{"compound": "Mg2LiAlSe4", "space_group": "#121", "method": "GGA-PBEsol", "static dielectric constant": 7.3}
{"compound": "Cu2GaAlSe4", "space_group": "Aem2", "method": "PET-OMAD-S (machine-learned potential)", "lowest optical phonon at the zone centre (negative if imaginary) [cm⁻¹]": 37.43}
{"compound": "Ti3Sn", "space_group": "Cmcm", "system": "at 8 GPa", "method": "HSE", "computed band gap [eV]": 0.00}
{"compound": "Ti4MoAl3", "space_group": "#123", "method": "PET-OMat-S (machine-learned potential)", "volume [Å³ per atom]": 16.2}
{"compound": "InBi", "space_group": "P4/nmm", "system": "+1% uniaxial strain along [110]", "method": "MACE-MPA-0 (machine-learned potential)", "energy relative to the unstrained cell [meV/atom]": 0.224, "uniaxial stress, positive in tension [GPa]": 0.231}
{"compound": "Ga3AlNP3", "space_group": "#38", "method": "r²SCAN", "elastic Debye temperature [K]": 504.4}
{"compound": "MgHg3S4", "space_group": "#160", "method": "r2SCAN+D4", "remark": "doubtful: it includes the strain energy of another functional's geometry", "formation energy [eV per atom]": -0.59}
{"compound": "SrCrO2", "space_group": "P4/mmm", "method": "HSE", "remark": "not the ground state", "net magnetic moment [μB per atom]": 1.00}
{"compound": "V2Pt3Zn", "space_group": "P4/mmm", "method": "SCAN", "remark": "doubtful: it includes the strain energy of another functional's geometry", "formation energy [eV per atom]": -0.75}
{"compound": "Ga5AlN2As4", "space_group": "#8", "system": "+3% uniaxial strain along [001]", "method": "GGA-PBEsol", "density of states within about 0.4 eV of the Fermi level [states/eV per atom]": 0.047, "energy relative to the unstrained cell [meV/atom]": 6.220, "uniaxial stress, positive in tension [GPa]": 3.693}
{"compound": "Ba2IrCuO6", "space_group": "Fm-3m", "method": "MS0", "volume [Å³ per atom]": 13.2}
{"compound": "BaPbI", "space_group": "#166", "method": "r2SCAN+D3(BJ)", "shear modulus (Hill average) [GPa]": 8.30, "Young's modulus (Hill average) [GPa]": 21.53, "elastic constant C11 [GPa]": 36.03, "elastic constant C12 [GPa]": 18.02, "elastic constant C13 [GPa]": 11.55, "elastic constant C33 [GPa]": 18.12}
{"compound": "Ba3Fe2PbO9", "space_group": "#164", "method": "PBEsol+SOC", "remark": "not the ground state", "net magnetic moment [μB per atom]": 0.52}
{"compound": "Mo4ZrS10", "space_group": "#164", "method": "HSE", "computed band gap [eV]": 0.00}
{"compound": "HgZnSSe", "space_group": "#186", "method": "MACE-MPA-0 (machine-learned potential)", "volume [Å³ per atom]": 25.4}
{"compound": "Zr2NbFe2", "space_group": "#71", "method": "GGA-PBEsol", "volume [Å³ per atom]": 16.5}
{"compound": "Gd2CuO4", "space_group": "#139", "method": "GGA-PBEsol", "volume [Å³ per atom]": 12.5, "experimental value": "volume = 12.75 Å³/atom (diffraction)"}
{"compound": "CF4 phase II", "method": "r2SCAN+D3(BJ)", "volume [Å³ per atom]": 11.9, "experimental value": "volume = 13.32 Å³/atom (diffraction)"}
{"compound": "Zr2Ir2Al3Ga", "space_group": "#8", "system": "+3% biaxial strain in the (010) plane, other dimensions held", "method": "LDA", "density of states within about 0.2 eV of the Fermi level [states/eV per atom]": 0.477}
{"compound": "Mg2TiCd", "space_group": "#123", "method": "SG4", "lowest optical phonon at the zone centre (negative if imaginary) [cm⁻¹]": 144.6}
{"compound": "Sc2TaCo2", "space_group": "#65", "method": "r2SCAN+rVV10", "formation energy [eV per atom]": -0.07}
{"compound": "TaOBr2I", "space_group": "#12", "method": "LDA", "remark": "doubtful: it includes the strain energy of another functional's geometry", "formation energy [eV per atom]": -1.82}
{"compound": "beta-NbPt3", "system": "-3.6% biaxial strain in the (010) plane", "method": "PET-OMat-S (machine-learned potential)", "energy relative to the unstrained cell [meV/atom]": 55.17, "mean in-plane stress, positive in tension [GPa]": -14.79}
{"compound": "BaAg2SnSe4", "space_group": "#121", "method": "M06-SX", "computed band gap [eV]": 0.88, "experimental value": "BaAg2SnSe4 (I222): band gap = 1.42 eV (298 K, diffuse reflectance)"}
{"compound": "C16H6F4N2O2", "space_group": "P21/c", "system": "at 2 GPa", "method": "LDA", "remark": "doubtful", "hole mass (harmonic mean over directions) [m_e]": 3.683}
{"compound": "NbWMo2", "space_group": "#225", "system": "on the lattice of NbWCr2", "method": "r²SCAN", "density of states within about 0.2 eV of the Fermi level [states/eV per atom]": 0.464}
{"compound": "MgLa2C2", "space_group": "#139", "method": "GGA-PBEsol", "lattice constant a [Å]": 3.884, "lattice constant c [Å]": 13.64, "density [g/cm³]": 5.264, "mean distance to the nearest neighbour [Å]": 2.298}
{"compound": "Zr3Ga", "space_group": "Pm-3m", "method": "GGA-PBEsol", "volume [Å³ per atom]": 19.8}
{"compound": "InPSTe2", "space_group": "#44", "system": "at 1 GPa", "method": "OFR2", "remark": "doubtful", "density of states within about 0.2 eV of the Fermi level [states/eV per atom]": 0.376}
{"compound": "HfMoVS6", "space_group": "#149", "method": "vdW-DF-C09", "net magnetic moment [μB per atom]": 0.00}
{"compound": "CeZnIn", "space_group": "#194", "method": "r²SCAN", "remark": "doubtful: it relaxed to a cell whose proportions differ from the given one's by over 8%", "density of states within about 0.2 eV of the Fermi level [states/eV per atom]": 2.518, "spin polarisation near the Fermi level [%]": 82.29, "largest spin moment on one atom [μB]": 0.813}
{"compound": "Fe5Co4Ni", "space_group": "#83", "method": "optPBE-vdW", "remark": "doubtful: it includes the strain energy of another functional's geometry", "formation energy [eV per atom]": 0.00}